orthorhombic Fe7C3 [Pnma] / HSEsol / volume per atom: 9.2 Å3/atom; vs experiment: volume = 9.31 Å³/atom (diffraction)
cubic VN / RPBE / compression modulus: 264 GPa; vs experiment: VN (Fm-3m): bulk modulus = 268 GPa (single crystal, film, Voigt-Reuss-Hill average of measured single-crystal elastic constants)
wolframite NiWO4, on the r2SCAN+U structure / r2SCAN0 / computed band gap: 5.25 eV; vs experiment: optical gap = 3.0 eV (from a Tauc plot that assumes an indirect gap, at room temperature, by optical absorption, on a platelet of compacted powder)
zinc-blende GaP [F-43m], on the r2SCAN structure / PBEsol (remark: on the structure from r²SCAN, of the electrons alone, at long wavelengths) / refractive index: 3.27 / birefringence: 0.000; vs experiment: refractive index = 3.452 (zinc blende, at 545 nm)
rutile SnO2 [P4_2/mnm] / HSEsol / static dielectric constant ε0: 10.8; vs experiment: static permittivity = 12.5
Mn2Mo3O8 [P6_3mc] / HSE06+D3 (remark: D3 may have made this false) / net spin moment: 0.00 μB per atom
Ni3B [Pnma] / optB86b-vdW / unit-cell parameter a: 5.155 Å / cell length b: 6.598 Å / lattice constant c: 4.374 Å; vs experiment: a = 5.227, b = 6.613, c = 4.39 Å (powder XRD, on the paper's own axes)
NaH3Se2O6 [P2_1/c] / rev-vdW-DF2 / E_f: -1.08 eV per atom; vs experiment: formation enthalpy = -1316.6 kJ/mol, or -1.1372 eV/atom (single crystal, 298.15 K, solution/reaction calorimetry)
orthorhombic DyFeO3 / PBE+D3 (remark: 4f moments left out) / spin contribution to the Fe magnetic moment: 3.51 μ_B
SbAs [R3m] / PBE0 / unit-cell parameter a: 4.029 Å / lattice constant c: 11.279 Å; vs experiment: a = 4.066, c = 10.889 Å (single crystal, 295 K, single-crystal X-ray diffraction)
Y3Ga5O12 [Ia-3d], on the r2SCAN structure / G0W0 and the Bethe-Salpeter equation, for the lowest exciton, which may be dark or indirect / computed opt. band gap: 5.74 eV; vs experiment: band gap = 6.6 eV (garnet, 298 K)
alpha-CuSCN / r2SCAN0 / unit-cell parameter a: 6.660 Å / cell length b: 10.975 Å / lattice constant c: 7.246 Å; vs experiment: a = 6.662, b = 10.994, c = 7.224 Å (diffraction, on the paper's own axes)
delta-TiH2 [Fm-3m] / HSE06 / E_f: -0.53 eV per atom; vs experiment: formation enthalpy = -130.3 kJ/mol (reaction calorimetry with H2 gas at 323 K)
Cs3As [P6_3cm], on the r2SCAN+rVV10 structure / PBEsol with ACBN0's U's / computed band gap: 0.76 eV
perovskite KZnF3 [Pm-3m] / PBEsol (remark: of the electrons alone, at long wavelengths) / refractive index: 1.56 / birefringence: 0.000; vs experiment: refractive index = 1.53 (at 589 nm)
ceria (CeO2) / optB88-vdW / unit-cell parameter a: 5.464 Å; vs experiment: a = 5.411 Å (diffraction)